Task: estimate the rVV10 result for Bi3S3O2 [I4/mmm].
Answer: calculated Eg^dir 0.372 eV

Q: What does HISS+SOC give for Cu4TiTe4 [I-42m] (+1.5% strain along the [110] axis, no transverse cell relaxation)?
A: The calculated Eg^dir is 1.881 eV.

Task: estimate the LDA result for InGaZnO4 (IGZO) [R3m] (pressure: 16 GPa).
Answer: calculated Eg^dir 1.605 eV
Experimentally, InGaZnO4 (R-3m) at ambient pressure has a band gap of 3.27 eV (powder, optical gap).

Task: estimate the HSE06 result for Li2GaScO4 [P2/m].
Answer: calculated Eg^dir 5.755 eV, G_Hill 72.93 GPa, Young's modulus (Voigt–Reuss–Hill average) 183.6 GPa, Voigt-Reuss-Hill Poisson ratio ν_VRH 0.259, longitudinal sound speed in the polycrystalline material 7.280 km s⁻¹ and shear sound speed (polycrystalline) 4.154 km s⁻¹